At the DFT (PBEsol) level, BaZnGa (space group P4/nmm) shows a lowest zone-center optical phonon frequency (negative if imaginary) of 54.31 cm-1, a ρ_ph(300 K) in the ab plane of 53.29 μΩ cm, a phonon-limited resistivity along the c axis at room temperature of 315.2 μΩ cm, an electron-phonon coupling strength λ of 0.846 and an electron mean free path at room temperature of 3.058 nm.

At the DFT-LDA level, W2B (space group I4/mcm) (uniaxial [100] strain of +4.5%) shows a volume of 12.2 Å^3/atom. When unstrained W2B (I4/mcm) is measured, the volume is 12.26 Å³/atom (diffraction).

At the DFT (r2SCAN) level, La2Cu2GeGa (space group P-6m2) shows an E_f of -0.60 eV atom⁻¹.

According to DFT (r2SCAN), MgCd6O7 (space group Imm2) has a volume of 15.6 Å^3/atom.

At the WC level, CoSi2 (space group P4/mmm) shows a volume of 12.4 Å^3/atom. Measurements on CoSi2 (Fm-3m) find a volume of 12.87 Å³/atom (diffraction).

According to hybrid DFT (HSE06), MoO3 (space group P6_3) (biaxially strained by -2.4% in the (10-10) plane) has a computed minimum vertical band gap of 3.704 eV. Experimentally, MoO3 (orthorhombic alpha-MoO3, Pnma) has a smallest direct gap of 3.2 eV (nanostructure, diffuse reflectance spectroscopy).

At the DFT (PBEsol) level, Be2Li3NaS4 (space group Cm) (at 2 GPa) shows a computed VBM–CBM gap of 3.98 eV.

According to r2SCAN+D3(BJ), SrBaH2N2 (space group Amm2) has a highest Γ-point phonon frequency of the simulation cell of 3275 cm-1.